Calculated properties

RPBE predicts that ZrTi2N3 [P-3m1] has a DOS near EF (about ±0.2 eV) of 0.363 states/eV per atom.
DFT (PBE) gives Fe6GaBi [P-6m2] (spins ferromagnetic) a DOS near EF (about ±0.2 eV) of 0.671 states/eV per atom, a spin polarization ratio near the Fermi energy of -1.84 % and a maximum atom-resolved spin moment of 2.210 Bohr magnetons.
DFT (PBE) gives Ag2CoIn3Sn2 [Pm] a DOS near EF (about ±0.2 eV) of 0.550 states/eV per atom.
DFT (PBE) gives Fe3Si [Fm-3m] a DOS near EF (about ±0.2 eV) of 0.748 states/eV per atom, a Fermi velocity averaged over the Fermi surface of 2.599 10⁵ m/s, a spin polarization ratio near the Fermi energy of -12.16 %, a maximum atom-resolved spin moment of 2.509 Bohr magnetons, a direction-averaged Drude plasma frequency of 3.977 eV and an orientationally averaged ρλ figure of merit of 10.76 10⁻¹⁶ Ω m². In experiments on it, the ordered moment is 2.23 μB (DO3, for Fe, D site, 8 nearest Fe neighbours, neutron diffraction).
DFT (PBEsol) predicts that PtCo3Si4 [R3] has a DOS near EF (about ±0.2 eV) of 0.427 states/eV per atom.
PBE+D3(BJ) predicts that CuIn [R-3m] has a DOS near EF (about ±0.2 eV) of 0.411 states/eV per atom.
revTPSS predicts that WVC2 [Pmm2] (+1% biaxial strain in the (001) plane) has a DOS near EF (about ±0.2 eV) of 0.726 states/eV per atom and a Fermi velocity averaged over the Fermi surface of 3.069 10⁵ m/s.
DFT (PBEsol) gives ordered Hf0.4Zr0.6N [C2/m] (+2.4% biaxial strain in the (010) plane, other dimensions held) a DOS near EF (about ±0.2 eV) of 0.336 states/eV per atom, a strain energy of 25.04 meV/atom and a ⟨σ∥⟩ (tension positive) of 13.85 GPa.
DFT (PBE) gives Cr6SiAs [Pm-3] (remark: doubtful) a DOS near EF (about ±0.2 eV) of 0.734 states/eV per atom.
WC predicts that B2 NiAl (+2% uniaxial strain along [110], other dimensions held) has a DOS near EF (about ±0.2 eV) of 0.431 states/eV per atom and a Fermi velocity averaged over the Fermi surface of 6.880 10⁵ m/s.
DFT (PBE) predicts that CsCl-type RuAl has a DOS near EF (about ±0.2 eV) of 0.813 states/eV per atom, a Fermi velocity averaged over the Fermi surface of 5.454 10⁵ m/s, a Voigt–Reuss–Hill shear modulus of 106.4 GPa, a Young's modulus (Voigt–Reuss–Hill average) of 272.1 GPa, an elastic constant C11 of 315.6 GPa and an elastic constant C12 of 149.2 GPa. Experimentally, it has a shear modulus of 106 GPa (polycrystal, experimental column of Table 8) and a Young's modulus of 271 GPa (polycrystal, experimental column of Table 8).
DFT-LDA predicts that ZrNbMo2Si4 [Pmmm] has a DOS near EF (about ±0.2 eV) of 0.580 states/eV per atom.
DFT (PBE) gives CrPAs [C2/m] (+4.5% shear strain between [010] and [001]) a DOS near EF (about ±0.2 eV) of 0.297 states/eV per atom, a strain energy of 7.068 meV/atom and a shear stress τ of 3.605 GPa.
DFT (PBE) gives NiPd [R-3m] a DOS near EF (about ±0.2 eV) of 1.622 states/eV per atom, a Fermi velocity averaged over the Fermi surface of 2.780 10⁵ m/s, a spin polarization ratio near the Fermi energy of -77.63 % and a maximum atom-resolved spin moment of 0.807 Bohr magnetons.
r2SCAN+rVV10 predicts that ordered Hf1.5Zr0.5N [Amm2] (at 15 GPa) has a DOS near EF (about ±0.2 eV) of 0.383 states/eV per atom.
PBE+D3(BJ) gives Zr2Pd3AlCl2 [I-4m2] (on the lattice of Ti2Pd3AlCl2) a DOS near EF (about ±0.2 eV) of 0.588 states/eV per atom.
DFT (PBEsol) predicts that SmS [Fm-3m] (-2% uniaxial strain along [110]) has a DOS near EF (about ±0.2 eV) of 4.000 states/eV per atom, a Fermi velocity averaged over the Fermi surface of 0.537 10⁵ m/s, a spin polarization ratio near the Fermi energy of 95.56 %, a maximum atom-resolved spin moment of 5.460 Bohr magnetons, a strain energy of 2.809 meV/atom and a uniaxial stress (+ tensile, − compressive) of -1.894 GPa.
PW91 predicts that Ni2AlAs [Pmc21] (+2% biaxial strain in the (100) plane) has a DOS near EF (about ±0.2 eV) of 0.406 states/eV per atom, a strain energy of 4.507 meV/atom and a ⟨σ∥⟩ (tension positive) of 2.627 GPa.
LAK predicts that Ti2CN [P4/mmm] (+1.5% biaxial strain in the (100) plane, other dimensions held) has a DOS near EF (about ±0.2 eV) of 0.310 states/eV per atom and a Fermi velocity averaged over the Fermi surface of 6.223 10⁵ m/s.
DFT (PBE) predicts that AlTa [P3m1] has a DOS near EF (about ±0.2 eV) of 0.725 states/eV per atom.
DFT-LDA gives α-TiO [C2/m] (-1% biaxial strain in the (001) plane) (remark: doubtful) a DOS near EF (about ±0.2 eV) of 0.398 states/eV per atom.
DFT-LDA gives NaTlZn2H6 [P4/mmm] (at 5 GPa) a DOS near EF (about ±0.2 eV) of 0.083 states/eV per atom.
vdW-DF predicts that MoReTe4 [P-6m2] has a DOS near EF (about ±0.2 eV) of 0.633 states/eV per atom.
r2SCAN meta-GGA predicts that Li2Sn2C3 [R3m] has a DOS near EF (about ±0.2 eV) of 0.308 states/eV per atom.